Calculated properties

| formula | space group | case | functional | remark | result | expt. |
|---|---|---|---|---|---|---|
| monoclinic ordered In0.25Ga0.25Al0.5N | Pm, No. 6 | - | DFT (PBE) | - | hole mass (harmonic mean over directions) 0.555 m_e | - |
| orthorhombic ordered Mg0.75Hg0.25O | Cmmm, No. 65 | - | MACE-MPA-0 (machine-learned potential) | - | energy of formation -2.08 eV per atom | - |
| LiSb3O8 | P21/c | - | r2SCANh | - | calculated smallest direct gap 2.591 eV | - |
| orthorhombic Ge2SiN4 | Imma, No. 74 | +5.4% shear strain between [001] and [100] | r2SCAN meta-GGA | - | calculated smallest direct gap 2.585 eV | - |
| hexagonal Ti6BSi2 | P-62m, No. 189 | +1.6% biaxial strain in the (0001) plane | r2SCAN meta-GGA | - | volume 14.9 Å³ per atom | unstrained Ti6BSi2 (P-62m): volume = 14.86 Å³/atom (diffraction) |
| rhombohedral ordered Si0.5Ge0.5 | R3m, No. 160 | - | DFT (PBEsol) | - | volume 21.3 Å³ per atom | - |
| beta-InSe | P6_3/mmc, No. 194 | - | HSE06 hybrid DFT | - | calculated band gap 1.13 eV | band gap = 1.34 eV (as the energy of the lowest free exciton, at 17 K, by optical absorption, on a single crystal) |
| monoclinic ordered RuGe0.5Si0.5 | P2_1, No. 4 | -1.5% uniaxial strain along [010] | DFT (PBE) | doubtful: the gap is so narrow that the bands may be crossed or inverted | calculated band gap 0.10 eV | unstrained RuGe0.5Si0.5 (alloy, P213): band gap = 0.2 eV (electrical transport) |
| monoclinic HfSi7C8 | Pm, No. 6 | - | GFN1-xTB (tight binding) | - | volume 11.8 Å³ per atom | - |
| trigonal ordered In0.25Ga0.75Se | P3m1, No. 156 | - | DFT-LDA | - | hole mass (harmonic mean over directions) 0.167 m_e | - |
| rhombohedral Li6CuCrF12 | R-3, No. 148 | - | r2SCAN meta-GGA | - | largest spin moment on one atom 2.830 μB | - |
| tetragonal ordered Sc0.5In0.5N | P4/mmm, No. 123 | - | DFT (PBEsol) | - | energy relative to the R-3m order 36.47 meV/atom | - |
| hexagonal HfRuN2 | P-6m2, No. 187 | - | DFT (PBE) | - | volume 11.1 Å³ per atom | - |
| wurtzite AlAs | - | +3% biaxial strain in the (0001) plane, other dimensions held | r2SCAN meta-GGA | - | calculated band gap 1.77 eV | unstrained AlAs (zincblende, F-43m): band gap = 2.15 eV (298 K) |
| tetragonal YGaAl2N4 | P-42m, No. 111 | - | DFT (PBE) | - | lowest optical phonon at the zone centre (negative if imaginary) 167.3 cm⁻¹ | - |
| cubic ScTiCo4 | F-43m, No. 216 | - | WC | - | density of states within about 0.2 eV of the Fermi level 1.075 states/eV per atom | - |
| monoclinic Ti4W3IrSi8 | Pm, No. 6 | at 8 GPa | rSCAN | doubtful: it relaxed to a cell whose proportions differ from the given one's by over 8% | density of states within about 0.4 eV of the Fermi level 0.561 states/eV per atom | - |
| orthorhombic HfNbTi2O8 | Pmmm, No. 47 | -2.4% biaxial strain in the (001) plane | r2SCAN meta-GGA | - | longest distance from O to its first shell of neighbours 2.053 Å; strain normal to the (001) plane 1.069 % | - |
| Li2CrSe2 | P-4m2 | - | DFT-LDA | - | net moment 0.80 μB per atom | - |
| hexagonal Au2Ag | P6_3/mmc, No. 194 | - | DFT (PBE) | - | volume 18.2 Å³ per atom | - |
| PbZrO3 | Amm2 | - | DFT (PBEsol) | - | longest distance from Zr to its first shell of neighbours 2.205 Å | - |
| rhombohedral ordered LiTa0.5Nb0.5O3 | R-3, No. 148 | -1.5% uniaxial strain along [1-100] | SevenNet-l3i5 (machine-learned potential) | - | energy relative to the unstrained cell 1.511 meV/atom; uniaxial stress, positive in tension -2.921 GPa | - |
| orthorhombic Zr2CSi | Pmc2_1, No. 26 | - | PET-OMAD-S (machine-learned potential) | without LO-TO splitting | top optical phonon 456 cm⁻¹ | - |
| orthorhombic In2GaSb3 | Imm2, No. 44 | - | DFT (PBEsol) | - | elastic Debye temperature 209.2 K | - |